First-principles data

When Na2HgSn in F-43m is calculated with DFT (PBEsol) (remark: without LO-TO splitting), the highest phonon wavenumber at q = 0 (without LO–TO splitting) is 181 cm-1. We ran SevenNet-l3i5 (machine-learned potential) on calcite LuBO3 in R-3c and found that its V/N is 11.4 Å^3/atom. In the lab, LuBO3 (R-3c) shows a volume of 11.31 Å³/atom (diffraction). We ran DFT (PBE) on Fe4O3F5 in Amm2 (-0.75% uniaxial strain along [010]) and found that its V/N is 11.4 Å^3/atom. When RuCo in Pm-3m is calculated with DFT (PBEsol), the formation energy per atom is 0.35 eV/atom. We ran DFT (PBE) on Pb2ZrSnO6 in P4mm and found that its formation energy per atom is -1.92 eV/atom. When GaAl4Sb5 in Cm (+2.4% biaxial strain in the (100) plane) is calculated with PBE0@PBE, the calculated Eg is 1.63 eV. In the lab, Al0.8Ga0.2Sb (alloy, F-43m) shows a band gap of 1.49 eV (300 K, cast ingot, p-type 8.6e17 to 2.8e18 cm-3, optical). We ran Stillinger-Weber (force field) on Hg3S2Se in Cm and found that its bulk modulus K is 62 GPa. We ran Tersoff (force field) on SiGe in R3m (+1% biaxial strain in the (11-20) plane, other dimensions held) and found that its E_strained − E_unstrained is 2.762 meV/atom and its avg. in-plane stress (+ = tension) is 2.035 GPa. When SnO in Pmn21 is calculated with rev-vdW-DF2, the energy difference ΔE with respect to the Cmc21 phase is -39.35 meV/atom. When HfZrGe2O8 in I-4 (+0.5% uniaxial strain along [110]) is calculated with HSE06@PBE, the calculated lowest direct band-gap energy E_dir is 5.993 eV. When Co3C in Pnma is calculated with DFT (r2SCAN), the density of states within about 0.4 eV of the Fermi energy is 0.864 states/eV per atom, the spin polarization near EF is -60.60 % and the largest local magnetic moment (spin contribution) is 1.368 μ_B. When TaN in I41md (-2% biaxial strain in the (001) plane) is calculated with DFT (PBEsol), the electron band mass is 0.39 mₑ. We ran revPBE on rock salt ErS (remark: not the ground state) and found that its net spin moment is 1.19 Bohr magnetons per atom. We ran DFT (PBEsol) on cubic perovskite SrNbO3 in Pm-3m (on the lattice of BaNbO3) and found that its density of states within about 0.2 eV of the Fermi energy is 0.249 states/eV per atom, its Hill shear modulus is 77.74 GPa, its polycrystalline Young's modulus (Hill) is 199.7 GPa, its elastic modulus C11 is 305.0 GPa, its elastic modulus C12 is 79.09 GPa and its elastic modulus C44 is 60.31 GPa. When TaIrAl2 in I-4m2 (+2.4% uniaxial strain along [110], other dimensions held) is calculated with DFT (PBE) (remark: doubtful: it includes the strain energy of another functional's geometry), the E_strained − E_unstrained is -1.002 meV/atom. When FeNi2Ge in P4/mmm (+2% biaxial strain in the (001) plane) is calculated with LDA (VWN) (remark: not the ground state), the calculated Eg is 0.00 eV. When LaScO3 in P3m1 is calculated with DFT (PBE), the hole effective mass (harmonic mean over directions) is 1.944 mₑ. When MoAlN2 in P3m1 is calculated with DFT (PBEsol), the formation energy per atom is -0.73 eV/atom. We ran DFT (r2SCAN) on Ti2CN in Cmmm (+3.6% shear strain between [001] and [100]) and found that its density of states within about 0.4 eV of the Fermi energy is 0.306 states/eV per atom, its E_strained − E_unstrained is 8.140 meV/atom and its shear component of the stress tensor is 7.451 GPa. We ran DFT (r2SCAN) on β-HGaO2 (-1% biaxial strain in the (001) plane) and found that its V/N is 7.8 Å^3/atom. As measured, unstrained HGaO2 (Pnma) has a volume of 8.19 Å³/atom (diffraction). When cubic HfO2 is calculated with DFT (PBEsol), the V/N is 10.7 Å^3/atom. Measurements on it find a volume of 11.15 Å³/atom (diffraction). We ran WC on BaCa2PAs in P4mm and found that its electron band mass is 0.30 mₑ. When RuCoNi in P21/m (+1% biaxial strain in the (100) plane) is calculated with DFT (PBE), the density of states within about 0.2 eV of the Fermi energy is 1.445 states/eV per atom, the spin polarization near EF is -16.60 % and the largest local magnetic moment (spin contribution) is 1.134 μ_B. When Li2TaSbO6 in R-3 is calculated with DFT (r2SCAN), the V/N is 10.5 Å^3/atom.